BiCoO3 [Pnma]
functional: r2SCAN+U
theoretical E_gap: 1.09 eV
experimental value: BiCoO3 (tetragonal perovskite, P4mm): band gap 1.7 eV (powder, soft X-ray emission and absorption)

Ni₂STaTe₂ [P2₁/m, monoclinic]
functional: r2SCAN+rVV10
E_exf per unit area: 22.1 meV Å⁻²
monolayer ionization potential: 4.83 eV
2D magnetization M_2D of a freestanding layer: 0 μB per nm²
theoretical bandgap difference ΔE_g (isolated layer minus bulk crystal): 0.00 eV
vacuum level offset ΔE_vac between the two sides of an isolated layer: 0.00 eV

USbAs [P4/nmm]
functional: GGA-PBE
volume: 24.0 Å3/atom
experimental value: volume 24.32 Å³/atom (diffraction)

Eu₂OSb₂Zn₂ [P4̄m2, tetragonal]
functional: GGA-PBE
net magnetization: 2.00 Bohr magnetons per atom

CsPH2 [P21/m], gap: G0W0, wavelength: 589, thickness: 500
functional: r2SCAN with independent particles and G0W0's gap, at long wavelengths
zero-frequency IPA refractive index n(0): 1.67
zero-frequency birefringence at the independent-particle level: 0.066

CoLaO₄Sr [P4/nmm, tetragonal]
functional: r2SCAN+U
formation energy: -2.69 eV atom⁻¹

FO₅Rh₃ [Pmn2₁, orthorhombic]
functional: GGA-PBE
bulk modulus: 203 GPa

HgSrZn [P6₃/mmc, hexagonal]
functional: r²SCAN
net magnetization: 0.00 Bohr magnetons per atom